Compound  Symmetry  Case  Functional  Remark  Result  measured
tetragonal ZnMg2N2  I4/mmm, #139  (101)-oriented surface  r2SCAN meta-GGA  -  r2SCAN E_ads(CH4, molecular) -0.13 eV  -
Laves phase Cu3Mg2Si  -  (10-12)-oriented surface  r2SCAN meta-GGA  -  γ_surf 1.33 J m-2  -
tetragonal Au2MoNb2  I4/mmm, #139  (110)-oriented surface  r2SCAN+rVV10  -  γ_surf 2.11 J m-2  -
tetragonal HgAgLiGeSe4  I-4, #82  neutral vacancy on the Ge sublattice (V_Ge)  r2SCAN+rVV10  -  change in total cell magnetization due to one vacancy 0.00 μ_B  -
monoclinic Ti2HfBi2Na2O10  P21/c, #14  (100)-oriented surface, against: CdTe  HSE06, as a correction to r2SCAN+rVV10  -  HSE06 depth of the valence band maximum below the vacuum level 5.52 eV; electron affinity (EA) from the HSE06 hybrid functional 1.68 eV  -
LiLaH2O  Pnma  -  r2SCAN meta-GGA  -  formation enthalpy -1.58 eV/atom  -
orthorhombic Mn4W2Si5  Ibam, #72  -  r2SCAN meta-GGA  -  atomic volume 12.6 A^3/atom  -
rhombohedral Zn4Rh3  R-3, #148  -  r2SCAN meta-GGA  -  density 10.14 g/cc; energy relative to competing phases -14 meV/atom; atomisation energy per atom 3.62 eV/atom; density of states at the Fermi energy 0.37 per eV per atom  -
monoclinic Ir2RhS4  C2/m, #12  -  r2SCAN meta-GGA  -  formation enthalpy -0.52 eV/atom  -
CaAs2O6  P-31m  -  HSE06 hybrid DFT  -  calculated bandgap energy 5.78 eV  -
Ti2Ni-type CoHf2  -  -  r2SCAN meta-GGA  -  bulk elastic modulus 142 GPa  -
orthorhombic PtFe2B2  Cmmm, #65  -  r2SCAN meta-GGA  -  net spin moment 0.00 μ_B/atom  -
MgZn2-type Ni3Mo2Si  -  -  r2SCAN meta-GGA  -  bulk elastic modulus 261 GPa  -
hexagonal NbNaTe2  P-6m2, #187  temperature: 300, doping: 20  r2SCAN with spin-orbit coupling  -  inertial (conductivity) effective mass at room temperature with 10²⁰ electrons/cm³ 0.55 mₑ; maximum n-type power factor at room temperature (τ = 10 fs) 18.2 μW/(cm K²); maximum n-type power factor along the best axis at room temperature (τ = 10 fs) 25.6 μW/(cm K²); hole m*_cond at p = 10²⁰ cm⁻³ and 300 K 0.70 mₑ; power factor S²σ at optimal hole doping at room temperature for a relaxation time of 10 fs 8.7 μW/(cm K²); doping-optimized p-type power factor along the most favorable axis at room temperature for a 10 fs scattering time 9.4 μW/(cm K²)  -
hexagonal HfBaGe3O9  P-6c2, #188  H interstitial (H_i)  derived from HSE06, and from the study of a defect (r2SCAN, against HSE06's band edges)  -  formation energy of H⁺ with the Fermi level at the H donor level 1.62 eV  -
Sc2IrSbI2  P3m1  no spin  r2SCAN+rVV10  -  atomic volume 29.2 A^3/atom  -
triclinic Ta4NiMg3Bi2La2Sr4O24  P-1, #2  (1-11)-oriented surface, against: InP  HSE06, as a correction to r2SCAN  from the mean of two faces 1.3 eV apart; about 1.0 eV less on a face of like energy  HSE06 depth of the valence band maximum below the vacuum level 5.85 eV; electron affinity (EA) from the HSE06 hybrid functional 1.13 eV  -
orthorhombic Al4Ga5SbAs6P2  Imm2, #44  H interstitial (H_i)  r2SCAN, against HSE06's band edges  -  formation energy of H_i⁺ at the VBM 1.91 eV  -
orthorhombic TaNaN2  Pna21, #33  (001)-oriented surface  r2SCAN+rVV10  may be polar  γ_surf 1.87 J m-2  -
LuNi  Pnma  (211) surface, no spin  r2SCAN meta-GGA  -  γ_surf 1.46 J m-2  -
monoclinic AlInCl4  C2/c, #15  -  r2SCAN meta-GGA  -  atomic volume 29.3 A^3/atom  AlInCl4 (Pnma): volume = 29.78 Å³/atom (298 K, diffraction)
Ir2GeSi  Pmn21  -  r2SCAN meta-GGA  -  atomic volume 14.9 A^3/atom  -
orthorhombic SrF2  Pnma, #62  -  r2SCAN meta-GGA  -  atomic volume 14.7 A^3/atom  SrF2 (Fm-3m): volume = 16.26 Å³/atom (diffraction)
tetragonal Rh3Si  I4/mcm, #140  -  r2SCAN meta-GGA  -  net spin moment 0.00 μ_B/atom  -